Simulation summary

| formula | space group | system | expt. | method | remark | result |
|---|---|---|---|---|---|---|
| NbO$_{2}$ (niobium dioxide) | C2/m | (100) slab, 18.4 Å slab | - | GGA-PBEsol | - | density of states within about 0.2 eV of the Fermi level 0.336 states/eV per atom |
| Mg2 O3 Zn1 | Immm | (010) slab, 4.3 Å slab | - | rigid-ion Morse (force field) | - | surface energy 1.06 J/m2 |
| ordered Ge$_{0.2}$Si$_{0.8}$C | R3m | - | - | GFN1-xTB (tight binding) | - | calculated band gap 2.33 eV |
| AgAlTe$_{2}$ (silver aluminum telluride) | R$\bar{3}$m | V$_{Te}$ (q = 0) defect, pure-element reservoirs, 52-atom supercell | - | r²SCAN | - | defect formation energy 1.00 eV |
| wurtzite ZnS | P63mc | Br substituting for S, 1 in 18 | - | SevenNet-l3i5 (machine-learned potential) | - | substitution energy 0.34 eV |
| NbSe$_{2}$ (niobium diselenide) | P6$_{3}$/mmc | - | volume 21.44 Å³/atom (diffraction) | LDA | - | volume 20.1 Å³/atom |
| ordered Sn$_{0.3}$Ge$_{0.7}$ | Cm | - | - | LDA | - | density of states within about 0.4 eV of the Fermi level 0.086 states/eV per atom |
| alpha-PbO2-type germanium dioxide | - | (001) slab, 4.8 Å slab | - | GGA-PBE | - | mean distance to the nearest neighbour 1.758 Å; distance between the film's outermost nuclei 4.162 Å; shortest distance between two atoms 1.751 Å |
| ordered Cs$_{0.5}$K$_{0.5}$Br | R$\bar{3}$m | (11$\bar{2}$0) slab, 9.9 Å slab | - | WC | - | calculated smallest direct gap 3.773 eV |
| S1 Se2 Y2 | P$\bar{6}$m2 | - | - | HSE06@PBE | - | calculated band gap 1.87 eV |
| Ba1 Ca4 F12 Sr1 | C2/m | - | - | GGA-PBE | doubtful | hole mass (harmonic mean over directions) 2.556 m_e |
| Se2 Sn1 Sr1 | R$\bar{3}$m | - | - | HSE06@PBE | - | calculated band gap 1.62 eV |
| Al1 As6 In5 | P3m1 | V$_{As}$ (q = 0) defect (site 3 of 6), 36-atom supercell | - | GGA-PBE | doubtful | net spin moment of the cell 0.941 μB |
| Zr$_{2}$CSn MAX phase | P6$_{3}$/mmc | (11$\bar{2}$0) slab, 8.4 Å slab | - | r²SCAN | doubtful: it includes the strain energy of another functional's geometry | surface energy 1.96 J/m2 |
| 2H-aluminum phosphide | - | (11$\bar{2}$0) slab, 11.7 Å slab | - | PBEsol+D3(BJ) | - | electron affinity 3.99 eV |
| RbKCl2 | P4/mmm | (110) surface, 9.4 Å film | - | GGA-PBEsol | doubtful: it includes the strain energy of another functional's geometry | surface energy 0.10 J/m2 |